Simulation summary

[SOGGA11] RuAl3 in Pm-3n: frequency of the lowest Γ-point optical mode (negative values denote imaginary frequencies) = 111.7 1/cm
[HSE] Sn2CGe in P63mc, biaxially strained by -3.6% in the (10-10) plane: DOS near EF (about ±0.2 eV) = 0.097 states/eV per atom, strain energy = 30.38 meV per atom, mean in-plane stress (negative in compression) = -6.633 GPa
[SevenNet-0 (machine-learned potential)] K2MgGeSe4 in I-42m: bulk modulus B0 = 18 GPa
[WC] CaSiN2 in I-42d: hole effective mass (harmonic mean over directions) = 1.274 m_e
[HSE] YV2Sn2 in I4/mmm: calculated bandgap = 0.00 eV
[PET-OMAD-S (machine-learned potential)] SnP in I4mm (remark: without LO-TO splitting): highest-frequency Γ mode without LO–TO splitting = 227 1/cm
[GGA-PBEsol] VPtGa in P-62m (remark: without LO-TO splitting): highest-frequency Γ mode without LO–TO splitting = 253 1/cm
[DFT-LDA] RbScPH in P63mc (remark: doubtful: it includes the strain energy of another functional's geometry): formation enthalpy = -0.65 eV/atom
[DFT-LDA] Zr4CN3 in R-3m: DOS near EF (about ±0.2 eV) = 0.290 states/eV per atom
[TM] HfRuBr6 in P-31m: average electron effective mass = 1.76 m_e
[PET-MAD-S 1.6 (machine-learned potential)] BeZn4S4Te in R3m (remark: without LO-TO splitting): highest-frequency Γ mode without LO–TO splitting = 603 1/cm
[GGA-PBEsol] ordered Cu2Sn0.5Si0.5S3 in Cm, biaxially strained by -2.4% in the (001) plane: calculated lowest direct bandgap = 0.310 eV [experiment: unstrained Cu2Sn0.5Si0.5S3 (alloy, Cc): band gap = 1.4 eV]